DFT results

Calculations on NiIrCaP₂ (space group I4̄m2) with LDA yield a formation energy of -0.9 eV per atom.

With HSE06, we obtain for Ga₃InP₃As (space group R3m) (remark: doubtful: it includes the strain energy of another functional's geometry) a formation energy of -0.4 eV per atom.

Calculations on Lu₃LaS₄F₄ (space group Imm2) with r2SCAN yield a formation energy of -3.2 eV per atom.

Calculations on YSr₂SbO₆ (space group C2/m) with MACE-MPA-0 (machine-learned potential) yield a formation energy of -2.8 eV per atom.

With PBEsol, we obtain for CoFe₇ (space group Im3̄m) a formation energy of 0.0 eV per atom.

Calculations on AuBaAs₂ (space group Cmcm) with LDA (remark: doubtful: it includes the strain energy of another functional's geometry) yield a formation energy of -0.7 eV per atom.

With PBEsol, we obtain for Zn₃Sc (space group P6₃/mmc) a formation energy of -0.3 eV per atom.

When PtCo (P4/mmm) is measured, the formation enthalpy is -25 kJ/mol, or -0.13 eV/atom (thermochemical compilation). With r2SCAN-L, we obtain for PtCo (space group Pmma) a formation energy of -0.1 eV per atom.